Calculations on the barium aluminum silicide Ba3Al2Si2 (space group Immm) with PBEsol yield a lattice constant a of 4.269 Å, a lattice constant b of 5.019 Å, a lattice constant c of 19.89 Å, a density of 4.068 g/cm³, a mean distance to the nearest neighbour of 2.938 Å and a shortest distance between two atoms of 2.529 Å. Experimentally, it has a = 4.204, b = 5.081, c = 19.57 Å (diffraction, on the paper's own axes).
Calculations on diamond-cubic Ge (space group Fd-3m) with r2SCAN yield a lattice constant a of 5.675 Å, a density of 5.279 g/cm³, a mean distance to the nearest neighbour of 2.457 Å and a mean distance from Ge to its 4 nearest neighbours of 2.457 Å. As measured, Ge (Fd-3m) has a = 5.66 Å (diamond) and a density of 5.35 g/cm³ (diamond, 293 K).
With PBEsol, we obtain for the indium aluminum oxide InAlO3 (space group C2/m) a lattice constant a of 12.84 Å, a lattice constant b of 3.175 Å, a lattice constant c of 5.927 Å, a density of 5.318 g/cm³, a mean distance to the nearest neighbour of 1.848 Å and a β of the conventional cell of 101.3 °.
Calculations on vanadium at the W position in niobium tungsten selenide NbWSe4 (space group P-6m2) (1 in 4) with PBE+D3(BJ) yield a lattice constant a of 3.352 Å, a lattice constant c of 12.57 Å, a mean distance from the doped site to its 6 nearest neighbours of 2.501 Å and a change in volume per atom of -0.494 %.
With LDA, we obtain for a two-dimensional crystal of tin platinum selenide SnPtSe4 a lattice constant a of 3.732 Å, a lattice constant b of 6.452 Å, a mean distance to the nearest neighbour of 2.526 Å, a height between the outermost atoms of 2.989 Å and a mean distance from Se to its 3 nearest neighbours of 2.589 Å.
Calculations on rock-salt SnSb with PBEsol yield a lattice constant a of 6.090 Å. Experiment gives it a = 6.13 Å (diffraction).
With LDA, we obtain for InGa2Al2P5 (space group Imm2) a lattice constant a of 3.887 Å, a lattice constant b of 3.891 Å, a lattice constant c of 27.53 Å, a density of 3.694 g/cm³, a mean distance to the nearest neighbour of 2.367 Å and a shortest distance between two atoms of 2.346 Å.
Calculations on In2GaAsSb2 (space group Pmn21) with PBEsol yield a lattice constant a of 4.417 Å, a lattice constant b of 13.26 Å and a lattice constant c of 6.221 Å.
With PBEsol, we obtain for a sheet of ScSbTe3 a lattice constant a of 4.167 Å, a lattice constant b of 7.220 Å, a mean distance to the nearest neighbour of 2.910 Å, a height between the outermost atoms of 7.050 Å and a mean distance from Sc to its 6 nearest neighbours of 2.924 Å.
Calculations on CdZnSSe (space group P3m1) with PBEsol yield a lattice constant a of 4.048 Å and a lattice constant c of 6.647 Å.
With PBEsol, we obtain for Heusler VMn2Al (space group Fm-3m) (remark: doubtful) a lattice constant a of 5.742 Å. As measured, it has a = 5.874 Å (L21, 298 K).
Calculations on GeSi4 (space group C2/m) with PBE yield a lattice constant a of 6.773 Å, a lattice constant b of 3.912 Å and a lattice constant c of 16.10 Å.
With PBEsol, we obtain for orthorhombic Ca2Si (space group Pnma) a lattice constant a of 7.458 Å, a lattice constant b of 4.783 Å and a lattice constant c of 8.936 Å. Experiment gives it a = 7.691, b = 4.817, c = 9.048 Å (powder, diffraction, on the paper's own axes).
With PBE, we obtain for SiC (space group Cm) a lattice constant a of 10.97 Å, a lattice constant b of 2.806 Å, a lattice constant c of 4.543 Å, a density of 3.136 g/cm³, a mean distance to the nearest neighbour of 1.752 Å and a β of the conventional cell of 114.4 °. In experiments on SiC (moissanite, P63mc), the density is 3.22 g/cm³ (single crystal).
With PBEsol, we obtain for InBNP (space group P3m1) a lattice constant a of 3.340 Å and a lattice constant c of 5.677 Å.
With r2SCAN, we obtain for Zn at the In position (next to 1 As, 1 P and 2 Sb) in AlIn3P2AsSb (space group Pm) (16.7% Zn) a lattice constant a of 7.260 Å, a lattice constant b of 4.113 Å, a lattice constant c of 7.435 Å, a mean distance from the doped site to its 4 nearest neighbours of 2.512 Å and a change in volume per atom of -3.709 %.
Calculations on ordered CdSe0.75Te0.25 (space group Pmm2) with r2SCAN yield a lattice constant a of 4.420 Å, a lattice constant b of 8.840 Å and a lattice constant c of 6.223 Å.
Calculations on tetragonal WSi2 (space group I4/mmm) with PBE yield a lattice constant a of 3.228 Å and a lattice constant c of 7.863 Å. Experimentally, WSi2 (I4/mmm) has a = 3.212, c = 7.835 Å (MoSi2 type).
With r2SCAN+D3(BJ), we obtain for ordered CdI1.5Cl0.5 (space group R-3m) a lattice constant a of 8.301 Å, a lattice constant c of 20.52 Å, a density of 5.217 g/cm³, a mean distance to the nearest neighbour of 2.871 Å and a mean spacing of the layers of 6.839 Å.
Calculations on the strontium magnesium molybdenum oxide Sr2MgMoO6 (space group I4/m) with PBEsol yield a lattice constant a of 5.539 Å, a lattice constant c of 7.949 Å, a density of 5.332 g/cm³, a mean distance to the nearest neighbour of 2.062 Å and a mean distance from Sr to its 12 nearest neighbours of 2.790 Å. As measured, it has a = 5.571, c = 7.923 Å (298 K, neutron powder diffraction).
With PBEsol, we obtain for a two-dimensional crystal of HfNBr a lattice constant a of 3.534 Å, a lattice constant b of 4.092 Å and a height between the outermost atoms of 5.832 Å.
Calculations on Cu substituting for Zn in ZnSiO3 (space group R32) (1 in 8) with PBEsol yield a lattice constant a of 4.911 Å, a lattice constant c of 12.77 Å, a mean distance from the doped site to its 3 nearest neighbours of 1.965 Å and a change in volume per atom of -0.220 %.
Calculations on a two-dimensional crystal of gallium sulfide GaS with PBEsol yield a lattice constant a of 3.584 Å and a height between the outermost atoms of 4.654 Å.
With r2SCAN, we obtain for S at the I position (next to 6 Na) in ordered K0.25Na0.75I (space group Pm-3m) (1 in 16) a lattice constant a of 6.612 Å, a mean distance from the doped site to its 6 nearest neighbours of 3.069 Å and a change in volume per atom of -1.315 %.